| compound | space group | case | method | result | measured |
|---|---|---|---|---|---|
| InGaAlN$_{3}$ | Imm2, No. 44 | - | r²SCAN+D3(BJ) | electron effective mass 0.18 m0 | - |
| half-Heusler MgNiBi | - | - | LDA | lowest q = 0 optical phonon frequency ν$_{opt}$ (minus sign if imaginary) 163.8 cm⁻¹ | - |
| As$_{2}$SiWO$_{8}$ | Pm, No. 6 | same cell size and shape as Sb$_{2}$SiWO$_{8}$ | rev-vdW-DF2 | mean nearest-neighbour (NN) spacing 1.743 Å; mean distance d$_{avg}$ of the 4 nearest atoms from the As site 1.977 Å | - |
| NaMnFeF6 | P321 | - | PBE+U | highest spin moment of any atom 4.670 μ_B | ordered moment 4.7 μB (for Mn, 2 K, neutron powder diffraction) |